formula & symmetry & case & observed & method & remark & formation energy per atom [eV/atom] \\
\hline
Hf₂RuNi & Immm, no. 71 & - & - & LDA & doubtful: it includes the strain energy of another functional's geometry & -0.53 \\
WMoS2Se2 & - & sheet & - & PBE & - & -0.74 \\
Pb₄SnS₅ & I4/mmm, no. 139 & - & - & LAK & doubtful: it includes the strain energy of another functional's geometry & -0.63 \\
Na₂TiMoO₆ & R3, no. 146 & - & - & LDA & - & -2.59 \\
Y₂Sc₂BN₅ & R3m, no. 160 & - & - & PET-OMat-S (machine-learned potential) & - & -1.06 \\
ordered Mg₀.₃₇₅Zn₀.₆₂₅O & P3m1, no. 156 & P3m1 ordered phase, 25% dissimilar pairs & - & PBE+D3(BJ) & doubtful: it includes the strain energy of another functional's geometry & -1.93 \\
Ga₄TeSe₂S & R3m, no. 160 & - & - & LDA & - & -0.49 \\
Ca₂TiPbO₆ & Fm3̄m, no. 225 & - & - & PBEsol & - & -2.36 \\
CdSe₅ & Pmn2₁, no. 31 & - & - & LDA & doubtful: it includes the strain energy of another functional's geometry & 0.07 \\
PdSc₂SnO₆ & P6̄m2, no. 187 & - & - & PBEsol & - & -2.14 \\
MgVPI & P4/mmm, no. 123 & - & - & PBEsol & doubtful: it includes the strain energy of another functional's geometry & -0.09 \\
SrFePt & Imma, no. 74 & - & - & rSCAN & doubtful: it includes the strain energy of another functional's geometry & -0.32 \\
W7Co6B8 & P6/m & - & - & PBE & - & -0.31 \\
SrZrZn₆Ge₃ & P6̄, no. 174 & - & - & PET-MAD-S 1.6 (machine-learned potential) & - & -0.33 \\
C15 ZrMn₂ & Fd3̄m, no. 227 & - & ZrMn2 (P63/mmc): formation enthalpy -66.6 kJ/mol (high-temperature drop calorimetry) & PBEsol & doubtful: it includes the strain energy of another functional's geometry & -0.23 \\
Sm₃V₂Se₆S₂ & R3̄c, no. 167 & - & - & PBE & - & -1.57 \\
TaWCN & Pmm2, no. 25 & - & - & MACE-MPA-0 (machine-learned potential) & - & -0.46 \\
ordered HgSe₀.₅Te₀.₅ & P4̄m2, no. 115 & - & - & MACE-MPA-0 (machine-learned potential) & - & -0.20 \\
ScGe₂SbTe₅ & P3m1, no. 156 & - & - & LDA & doubtful: it includes the strain energy of another functional's geometry & -0.39 \\
MoBiBr & P-6m2 & - & - & PET-OMat-S (machine-learned potential) & doubtful: it includes the strain energy of another functional's geometry & 0.26 \\
K₄ZnSb₂ & C222₁, no. 20 & - & - & r²SCAN & - & -0.56 \\
TaMo₄ & Fmmm, no. 69 & - & - & PET-MAD-S 1.6 (machine-learned potential) & - & -0.04 \\
CaNi₂Ga₉ & P6/mmm, no. 191 & - & - & PBE & - & -0.27 \\
NiTe₂V₂O₁₀ & P1̄, no. 2 & - & - & PBE+U & - & -1.86 \\
ZrTi2CoSi4 & Pm & - & - & PET-OMat-S (machine-learned potential) & - & -0.57 \\
Li₅As & R32, no. 155 & - & - & PET-MAD-S 1.6 (machine-learned potential) & - & -0.34 \\
ZnSiN2 & R3m & - & - & PBEsol & doubtful & -0.58 \\
Nb₂VN₃ & C2/m, no. 12 & - & - & PBE & - & -1.05 \\
Co₂Pt₃Ni₃ & Pmmm, no. 47 & - & - & PBEsol & - & -0.06 \\
ordered Mg₀.₇₅Zn₀.₂₅O & Pm3̄m, no. 221 & - & - & LDA & - & -2.70 \\
Zr₂SiAs & Pmn2₁, no. 31 & - & - & PET-MAD-S 1.6 (machine-learned potential) & - & -0.95 \\
SnPtSe4 & P2/c & - & - & MS2 & doubtful: it includes the strain energy of another functional's geometry & -0.41 \\